We ran PBE on orthorhombic TaGa (Cmmm, No. 65) and found that its lattice parameter along the a axis is 3.584 angstrom, its lattice constant b is 4.423 angstrom, its length of lattice vector c is 4.227 angstrom, its density ρ is 12.42 g/cm^3, its average distance from each atom to its closest neighbor is 2.771 angstrom and its shortest Ga–neighbor distance in the first coordination shell is 2.771 angstrom.
When WSSe (alloy, P63/mmc) is measured, the optical gap is 1.77 eV (1 layer, micro-photoluminescence peak). When 2H-WSSe is calculated with HSE06@PBE, the computed smallest valence-to-conduction band gap at the same k-point is 2.262 eV.
We ran SevenNet-0 (machine-learned potential) on trigonal Bi2Mg2Ca (P-3m1, No. 164) (uniaxial [11-20] strain of -1.5%) and found that its strain energy is 0.535 meV/atom and its longitudinal stress in uniaxial tension (+) or compression (−) is -0.369 GPa.
We ran PBEsol on tetragonal SnZrSr2O6 (I4/m, No. 87) (-1% biaxial strain parallel to (110)) and found that its computed smallest valence-to-conduction band gap at the same k-point is 4.293 eV.
When tetragonal Na3AsSe4 (P-421c, No. 114) (biaxially strained by +2.25% in the (001) plane, cell otherwise fixed) is calculated with PBEsol, the direction-averaged hole mass m_h (harmonic mean) is 0.758 m0, the strain energy is 2.863 meV/atom and the direction-averaged in-plane stress σ_ip (positive for tension) is 1.077 GPa.
We ran LAK on tetragonal Ga3B2N5 (I-4m2, No. 119) (shear strain of +3% between the [001] and [110] directions) and found that its direction-averaged hole mass m_h (harmonic mean) is 0.532 m0, its strain energy is 4.726 meV/atom and its shear stress is 5.571 GPa.
We ran PBEsol on orthorhombic ordered Ge0.5Sn0.5O2 (Cmmm, No. 65) (remark: doubtful) and found that its static ε_r is 13.6.
We ran LDA on tetragonal TlCsF2 (P4/mmm, No. 123) (same cell size and shape as CsKF2) and found that its computed band gap is 2.68 eV.